Computed values

zinc-blende gallium antimonide, +2.4% (111) biaxial strain
functional: sX-LDA
remark: doubtful: the gap is so narrow that the bands may be crossed or inverted
calculated smallest direct gap: 0.182 eV
measured: unstrained GaSb (zinc blende, F-43m): band gap 0.72 eV (300 K, optical absorption)